First-principles data

Pt8AgPd3Ge4 (Cm) was studied in r²SCAN, where its density equals 15.33 g/cm³, its mean distance to the nearest neighbour equals 2.477 Å, its lattice constant a equals 7.997 Å, its lattice constant b equals 7.909 Å, its lattice constant c equals 7.806 Å and its β of the conventional cell equals 91.53 °. Within r2SCAN+rVV10, the (100) surface of PbB2Se4 (I422) (3.7 Å film) is found to have a surface energy of 0.43 J/m2. Within HSE, Sr incorporated on the K sublattice (site 1 of 2) in TlScK2Cl6 (R3) (1 in every 8 substituted) (remark: doubtful: it includes the strain energy of another functional's geometry) is found to have a substitution energy of 0.17 eV. A (110) slab of GaGe2Sb (I-42d) (10.4 Å thin film) was studied in v2-sregTM, where its work function equals 4.47 eV. Within r²SCAN, FeCr3 (R-3m) is found to have a net moment of 0.59 μB/atom. Within r²SCAN, Ru substituting for Ge in A15 V3Ge (Pm-3n) (1 in 8) is found to have a substitution energy of 0.24 eV. A neutral C vacancy (site 2 of 4) in TaNb6MoC4 (P3m1) (48-atom cell) was studied in SG4, where its density of states within about 0.4 eV of the Fermi level equals 0.531 states/eV per atom. A neutral Sc vacancy (site 1 of 3) in Sc5GaN6 (Pmmm) (48-atom cell, from the pure elements) was studied in r²SCAN, where its defect formation energy equals 9.73 eV. In experiments on GaInO3 (P63/mmc), the volume is 11.42 Å³/atom (diffraction). Within rev-vdW-DF2, GaInO3 (Cmc21) is found to have a volume of 12.7 Å³/atom. Zr incorporated on the Bi sublattice in BiTl2YS4 (P2/m) (1 in every 4 substituted) was studied in DFT-LDA, where its substitution energy equals -3.18 eV. A (100) slab of Ag2SrSbAs (P4/nmm) (4.6 Å thin film) was studied in PET-MAD-S 1.6 (machine-learned potential), where its surface energy equals 0.57 J/m2. Within HSE, a (10-10)-oriented film of Zn2Ni2NbTi (~15 Å thick, outermost Ni replaced by Co) (remark: doubtful) is found to have a work function of 4.63 eV. Within HSE, a neutral Hg vacancy (site 3 of 3) in Hg3Zn2SeTe4 (Imm2) (30-atom cell) is found to have a theoretical widest gap near the Fermi level of 0.736 eV and a theoretical gap between filled and empty levels of 0.000 eV. Within DFT-LDA, Au incorporated on the Ni sublattice (site 3 of 4) in Ni5Sb2 (P-1) (1 in every 20 substituted) (remark: doubtful: the cells may differ in a second way, such as a distortion that only some of them made, so their differences needn't come from the stated change) is found to have a density of states within about 0.4 eV of the Fermi level of 0.772 states/eV per atom. MoWSnSe5S (Cm) was studied in r2SCAN+D3(BJ), where its volume equals 22.1 Å³/atom. A neutral B monovacancy (6-fold site) in NiRh3B2 (C2/m) (36-atom cell, μ_i = μ_i(pure element)) was studied in HSE (remark: doubtful: it includes the strain energy of another functional's geometry), where its defect formation energy equals 3.05 eV. The (001) surface of Nb6Mo5Al (Immm) (13.6 Å film) was studied in GGA-PBEsol, where its work function equals 4.79 eV. Within r²SCAN, neutral interstitial Ti in Ti2Ba2O5 (P4/mmm) (36-atom host supercell) is found to have a density of states within about 0.4 eV of the Fermi level of 0.386 states/eV per atom. Within r²SCAN, a (100) slab of Sr5N2S2 (C2/m) (11.3 Å thin film) is found to have an electron affinity of 1.90 eV. A neutral interstitial C atom in Ga6AuY (P4/mmm) (32-atom cell, μ_i = μ_i(pure element)) was studied in r²SCAN, where its defect formation energy equals 5.54 eV. A two-dimensional (2D) nanosheet of SnGeS2Se2 (P21/m) (4 layers thick) was studied in rVV10 (remark: doubtful: the cell may not be fully relaxed), where its theoretical band gap equals 0.23 eV. Within r2SCAN+rVV10, the (11-20) surface of Mg2Cd2S3Te (R3m) (10.5 Å film) (remark: doubtful: it includes the strain energy of another functional's geometry) is found to have a surface energy of 0.51 J/m2. Within DFT-LDA, a neutral Pt-on-Te antisite in a sheet of PtPd2Te3Se3 (36-atom cell, from the pure elements) (remark: doubtful: it includes the strain energy of another functional's geometry) is found to have a defect formation energy of 2.17 eV. Within r²SCAN, Ga substituting for Ge (3-fold site) in LaPtGe2 (P21/m) (1 in 16) is found to have a density of states within about 0.4 eV of the Fermi level of 0.377 states/eV per atom. Within HSE, a neutral interstitial C atom in Al3Cu2NiZrSc2 (Amm2) (36-atom cell, μ_i = μ_i(pure element)) (remark: doubtful: it includes the strain energy of another functional's geometry) is found to have a defect formation energy of 0.19 eV. O incorporated on the N sublattice (site 1 of 3) in sodium tricyanomethanide (NaC4N3) (P-1) (1 in every 18 substituted) was studied in r²SCAN, where its substitution energy equals -1.10 eV. Within HSE, Sn3SiGe2N8 (Cm) is found to have a mean distance from Ge to its 4 nearest neighbours of 1.972 Å and a mean distance from Si to its 4 nearest neighbours of 1.929 Å. Within revTPSS, a neutral Bi monovacancy in BiCuBa2O6 (I4/mmm) (40-atom cell, μ_i = μ_i(pure element)) (remark: doubtful: it includes the strain energy of another functional's geometry) is found to have a defect formation energy of 7.41 eV. Within HISS, a (10-10) slab of Ru3Zr2Hf (P-3m1) (3.9 Å thin film) is found to have a work function of 3.61 eV. A (110) slab of PdFr2H6 (Fm-3m) (6.4 Å thin film) was studied in MS1, where its electron affinity equals 0.92 eV. In experiments on GaFe3 (Fm-3m), the ordered moment is 2.18 μB (for Fe, 298 K, site D). D03 GaFe3 was studied in GGA-PBEsol, where its density of states within about 0.4 eV of the Fermi level equals 0.992 states/eV per atom, its spin polarisation near the Fermi level equals -24.30 % and its largest spin moment on one atom equals 2.409 μB. Within r2SCAN+SOC, neutral antisite Cu on the Pd sublattice (next to 6 Cu, 3 In and 3 Pd) in In2Cu3Pd4 (C2/m) (36-atom cell, μ_i = μ_i(pure element)) (remark: doubtful: it includes the strain energy of another functional's geometry) is found to have a defect formation energy of 0.67 eV.